Crystal; Space group; System; Theory; Atomic volume [Å3/atom]; lab value
TiTaGeSi3; C2; -1.2% isotropic strain within the (100) plane; PET-OMAD-S (machine-learned potential); 14.2; -
Cd2HgTe3; I-4m2; -; DFT (r2SCAN); 35.4; -
Li8PbO6; R-3; uniaxial strain ε = +0.8% along [0001]; WC; 9.6; unstrained Li8PbO6 (R-3): volume 9.24 Å³/atom (diffraction)
Fe2PtPd; Cmmm; at p = 4 GPa; PET-OMat-S (machine-learned potential); 12.8; -
YSc2N3; C2/m; +3% isotropic strain within the (100) plane; PET-OMat-S+D3(BJ) (machine-learned potential); 12.8; -
InB6N7; Fmm2; -; r2SCAN+D3(BJ); 9.8; -
MgTi2P2O10; P21/c; -; PET-OMat-S+D3(BJ) (machine-learned potential); 11.7; -
cubic Sb2O3; -; -; r2SCAN+D3(BJ); 16.9; volume 17.10 Å³/atom (diffraction)